First-principles data

evGW0 gives In2Ga3AlAs6 in P1 a calculated bandgap of 1.44 eV. HSEsol predicts that Ag8CdIn7Te8S7I in P1 has a calculated bandgap of 0.97 eV. r2SCAN gives SrY3Ge4 in Pmmn a calculated bandgap of 0.00 eV. r²SCAN+rVV10 gives LiBeP in P4/nmm a calculated bandgap of 1.50 eV. HSE06 gives HfZrO4 in P2/c a calculated bandgap of 5.79 eV. HSE06 gives ordered Hg0.25Cd0.75Se in P-43m a calculated bandgap of 1.06 eV. Experiment gives SmZnAsO (P4/nmm) a band gap of 1.9 eV (optical). GW (G₀W₀@r²SCAN) gives SmZnAsO in R-3m (start: r²SCAN) (remark: 4f levels left out) a calculated bandgap of 1.81 eV. r²SCAN+rVV10 gives Ca3Ag2Sn2P4 in P-3m1 a calculated bandgap of 0.00 eV. HSE06 gives KCu3Zr2O6 in P6_3/mcm a calculated bandgap of 3.44 eV. HSE06 gives La2MgTe3Se in Pnma a calculated bandgap of 2.55 eV. HSE06 predicts that Cu2ZnHfS4 in I-42m has a calculated bandgap of 2.39 eV. r2SCAN predicts that Hf15WC16 in Im-3m has a calculated bandgap of 0.00 eV. HSE06 predicts that TcSb in P2_13 has a calculated bandgap of 1.20 eV. HSE06 predicts that In2Ti4O9 in P-1 has a calculated bandgap of 1.74 eV. r2SCAN gives MoB2O6 in P-1 a calculated bandgap of 2.33 eV. HSE06 predicts that Cs5RbPtTe2 in Pnma has a calculated bandgap of 2.72 eV. HSE06 predicts that tetragonal lead titanate has a calculated bandgap of 3.07 eV. r2SCAN predicts that K4Cu2Te2S in I-42m has a calculated bandgap of 1.09 eV. HSE06 with spin-orbit coupling predicts that KPb2BiSe2S2 in R-3m has a calculated bandgap of 0.83 eV. Experimentally, Co2MnSi (Fm-3m) has a band gap of 0 eV (full-Heusler, metallic, no gap). r2SCAN predicts that Heusler Co2MnSi in Fm-3m has a calculated bandgap of 0.00 eV. HSE06 gives Ca3Mg5F16 in P2_1/c a calculated bandgap of 9.12 eV. r²SCAN+D3 gives Hf17Te18 in P4mm a calculated bandgap of 0.00 eV. r2SCAN gives YCu2ScS4 in P2_1/m a calculated bandgap of 1.52 eV. HSE06 predicts that LaY2AuO6 in P-1 has a calculated bandgap of 3.39 eV. HSE06 predicts that NaAg2SbO4 in P4_122 has a calculated bandgap of 1.49 eV. r²SCANh predicts that Sr2GeVO6 in I4/mmm has a calculated bandgap of 1.86 eV. HSE06 gives Sr3SbBr3 in I4132 a calculated bandgap of 2.16 eV. HSE06 gives Rb4KAu2Br3 in P4/mmm a calculated bandgap of 0.78 eV. r²SCAN+U gives Cs3MoO5 in Ibam a calculated bandgap of 1.72 eV. r2SCAN gives W5Re2C7 in P-6m2 a calculated bandgap of 0.00 eV. HSE06 gives TaRuAs in F-43m a calculated bandgap of 1.33 eV. HSE06 predicts that Ba4Mg(CN2)4F2 in P2_1/c has a calculated bandgap of 4.96 eV.